Calculated properties

Within GLLB-SC, monoclinic SnHf2S4Se2 (Cm) is found to have a theoretical lowest direct band-gap energy E_dir of 2.115 eV. orthorhombic In3N2P (Imm2) was studied in HISS, where its theoretical lowest direct band-gap energy E_dir equals 0.318 eV. An isolated sheet of monoclinic BiSc2SbTe6 (Cm) (2L) was studied in HSEsol, where its theoretical lowest direct band-gap energy E_dir equals 1.449 eV. Within hybrid DFT (HSE06), the (010) surface of Sr2HfTe4 (Pbam) (6.6 Å film) is found to have a theoretical lowest direct band-gap energy E_dir of 1.370 eV. The (10-10) surface plane of rhombohedral BiGaTe2 (R-3m) (5.1 Å thin film) was studied in HISS, where its theoretical lowest direct band-gap energy E_dir equals 0.420 eV. The (010) surface plane of monoclinic AlGa3InP5 (Cm) (7.8 Å thin film) was studied in PBEsol+D3(BJ), where its theoretical lowest direct band-gap energy E_dir equals 1.293 eV. An isolated sheet of orthorhombic Ge2STe (Pmc21) (4L) was studied in HISS, where its theoretical lowest direct band-gap energy E_dir equals 0.907 eV. The (11-20) surface plane of rhombohedral IrKSe2 (R-3m) (11.6 Å thin film) was studied in N12-SX, where its theoretical lowest direct band-gap energy E_dir equals 1.206 eV. The (100) surface of ScSeS (P-1) (7.4 Å film) was studied in hybrid DFT (HSE06), where its theoretical lowest direct band-gap energy E_dir equals 1.445 eV. The (110) surface plane of orthorhombic RbPS3 (Immm) (5.4 Å thin film) was studied in hybrid DFT (HSE06), where its theoretical lowest direct band-gap energy E_dir equals 3.232 eV. The (10-10) surface plane of trigonal RhNaRb2Cl6 (P-3m1) (12.0 Å thin film) was studied in hybrid DFT (HSE06), where its theoretical lowest direct band-gap energy E_dir equals 3.684 eV. Within HSE06+D3(BJ), an isolated sheet of orthorhombic LaI3 (Cmcm) (2L) is found to have a theoretical lowest direct band-gap energy E_dir of 2.866 eV. As measured, In2O3 (cubic, Ia-3) has a band gap of 2.8 eV (direct). In2O3 (R-3) was studied in HSE03, where its theoretical lowest direct band-gap energy E_dir equals 2.556 eV. A film, in (001) orientation, of SnCaBa (roughly 10 Å in thickness, outermost Ba sites occupied by Sr) was studied in HISS, where its theoretical lowest direct band-gap energy E_dir equals 0.801 eV. The (001) surface plane of pyrite-type FeTe2 (6.2 Å thin film) was studied in HISS, where its theoretical lowest direct band-gap energy E_dir equals 2.280 eV. As measured, bulk V2O5 (Pmmn) has a smallest direct gap of 2.3 eV (powder, diffuse reflectance). An isolated sheet of monoclinic V2O5 (P21/c) (1L) was studied in DFT (LDA), where its theoretical lowest direct band-gap energy E_dir equals 2.310 eV. The (11-20) surface plane of trigonal Ac2S2Te (P-3m1) (9.7 Å thin film) was studied in HISS, where its theoretical lowest direct band-gap energy E_dir equals 3.090 eV. The (100) surface plane of orthorhombic SnAg2S2Te (Cmc21) (18.4 Å thin film) was studied in HISS, where its theoretical lowest direct band-gap energy E_dir equals 2.040 eV. Within hybrid DFT (HSE06), orthorhombic HgMgS2 (Pmc21) is found to have a theoretical lowest direct band-gap energy E_dir of 2.221 eV. Within HISS+SOC, the (100) surface plane of monoclinic HgK2SeTe (P21/m) (15.9 Å thin film) is found to have a theoretical lowest direct band-gap energy E_dir of 1.939 eV. Within hybrid DFT (HSE06), the (100) surface of Cd4ZnS4Te (I-4m2) (8.3 Å film) is found to have a theoretical lowest direct band-gap energy E_dir of 1.782 eV. An isolated sheet of monoclinic BiTe2 (C2/m) (3L) was studied in HISS, where its theoretical lowest direct band-gap energy E_dir equals 1.105 eV and its m_h* (harmonic average over directions) equals 0.157 m0. The (11-20) surface of Pb4SSe2Te (R3m) (6.5 Å film) was studied in hybrid DFT (HSE06), where its theoretical lowest direct band-gap energy E_dir equals 1.325 eV. Within rev-vdW-DF2, the (010) surface plane of fergusonite NbLuO4 (C2/c) (10.8 Å thin film) is found to have a theoretical lowest direct band-gap energy E_dir of 3.459 eV. The (100) surface of BaMgS2 (Pmmn) (12.5 Å film) was studied in r2SCAN+D4+SOC, where its theoretical lowest direct band-gap energy E_dir equals 3.157 eV. Within WC, the (010) surface plane of monoclinic Ga4BNP4 (Cm) (5.4 Å thin film) is found to have a theoretical lowest direct band-gap energy E_dir of 0.567 eV. Within BEEF-vdW, the (010) surface plane of monoclinic CdPbOCl2 (P21/c) (18.1 Å thin film) is found to have a theoretical lowest direct band-gap energy E_dir of 3.491 eV. The (110) surface plane of monoclinic TaLuO4 (C2/m) (11.3 Å thin film) was studied in hybrid DFT (HSE06), where its theoretical lowest direct band-gap energy E_dir equals 5.831 eV. Within HSEsol, the (11-20) surface plane of rhombohedral SnPb3O6 (R-3) (11.9 Å thin film) is found to have a theoretical lowest direct band-gap energy E_dir of 1.919 eV. Within hybrid DFT (HSE06), the (100) surface plane of orthorhombic PtGeS (Pca21) (8.8 Å thin film) is found to have a theoretical lowest direct band-gap energy E_dir of 0.637 eV. An isolated sheet of monoclinic Bi2SSeI2 (Pm) (1L) was studied in HSEsol, where its theoretical lowest direct band-gap energy E_dir equals 2.722 eV. Within HISS, a film, in (010) orientation, of GaNaK2As2 (roughly 7 Å in thickness, outermost K sites occupied by Rb) is found to have a theoretical lowest direct band-gap energy E_dir of 1.191 eV.